δ-TaN (Fm3̄m) | revPBE | volume per atom: 10.9 Å³/atom; vs experimental value: TaN (P6/mmm): volume = 11.28 Å³/atom (diffraction)
ordered In₀.₂₅Ga₀.₅Al₀.₂₅As (P4̄m2), -3.6% uniaxial strain along [100] | GFN1-xTB (tight binding) | strain energy per atom: 6.820 meV/atom | σ (uniaxial, tension positive): -2.652 GPa
β′-AgZn (Pm3̄m) | DFT-PBEsol | volume per atom: 15.1 Å³/atom; vs experimental value: volume = 15.72 Å³/atom (diffraction)
ordered W₀.₅Mo₀.₅O₃ (P2₁), +0.8% biaxial strain in the (001) plane | DFT-PBEsol (remark: without LO-TO splitting) | highest Γ-point phonon frequency: 1012 cm^-1